Computed values

Crystal  Space group  lab value  Functional  Remark  Average volume per atom [A^3/atom]
orthorhombic iridium monosilicide  -  volume = 13.99 Å³/atom (diffraction)  PET-MAD-S 1.6 (machine-learned potential)  doubtful: it relaxed to a cell whose proportions differ from the given one's by over 8%  14.4
Al2InNP2  Imm2  -  PET-OMat-S (machine-learned potential)  -  18.7
CdSc3O  Pm-3m  -  DFT-HSE06  -  17.4
Sn2PbTe3  Immm  -  DFT-PBEsol  -  31.9